DFT results

1. ordered In0.8Al0.2P0.8Sb0.2 (Imm2): SevenNet-l3i5 (machine-learned potential) formation energy -0.3 eV/atom
2. CuAu-ordered copper indium sulfide: PET-OMAD-S (machine-learned potential) volume 21 Å³/atom [experiment: CuInS2 (I-42d): volume = 21.22 Å³/atom (diffraction)]
3. MoCo4Pt (F-43m): GGA-PBEsol formation energy -0.1 eV/atom
4. vanadium tetraphosphide (C2/c), biaxially strained by +1% in the (100) plane: r²SCAN longest distance from V to its first shell of neighbours 2.435 Å, strain normal to the (100) plane -0.465 %
5. Cu5Cd2Al (I4/mmm): GGA-PBEsol bulk modulus 125 GPa
6. Cd2Hg2SeTe3 (Fmm2): mBJ calculated smallest direct gap 0.752 eV
7. yttrium monocarbide (F-43m): SevenNet-l3i5 (machine-learned potential) formation energy 0.4 eV/atom
8. Fe6Ga2N (Fm-3m): HSE density of states within about 0.2 eV of the Fermi level 0.257 states/eV per atom, spin polarisation near the Fermi level -17.39 %, largest spin moment on one atom 3.176 μB
9. ordered Ga0.5Al1.5NP (P3m1), biaxially strained by -0.75% in the (11-20) plane: r²SCAN energy relative to the unstrained cell 1.337 meV/atom, mean in-plane stress, positive in tension -1.859 GPa
10. ordered Ga0.875Al0.125Te0.25Se0.75 (P3m1): rev-vdW-DF2 calculated band gap 0.5 eV
11. Zr2AlO5 (Cmcm): r²SCAN calculated band gap 0.0 eV
12. Co2Fe2PtNi3 (I4mm): PET-OMat-S (machine-learned potential) lowest optical phonon at the zone centre (negative if imaginary) 112.6 cm⁻¹
13. LaTlInAsSe4 (P2/m): PET-MAD-S 1.6 (machine-learned potential) volume 29 Å³/atom
14. FeAg2CuO4 (P2/m), under +4.5% shear between [010] and [001]: GGA-PBEsol mean distance to the nearest neighbour 1.937 Å, shortest distance from O to its first shell of neighbours 1.867 Å, longest distance from O to its first shell of neighbours 2.144 Å
15. ZrSc2Pt3Cd3 (Amm2): HSE12 volume 19 Å³/atom
16. Na4C4P3N (Pmm2): MACE-MPA-0 (machine-learned potential) (remark: doubtful: it relaxed to a cell whose proportions differ from the given one's by over 8%) volume 20 Å³/atom